r²SCAN+rVV10 gives RbMg4As2P (P4/mmm) a nearest neighbours (Mg–As) of 2.59 Å, a nearest neighbours (Mg–P) of 2.73 Å and a nearest neighbours (Rb–As) of 3.80 Å.
Experimentally, CsFeBP2O9H (P21/c) has a volume of 12.82 Å³/atom (293 K, diffraction). r²SCAN+U gives CsFeBP2O9H (P21/c, #14) a volume of 13 Å³/atom.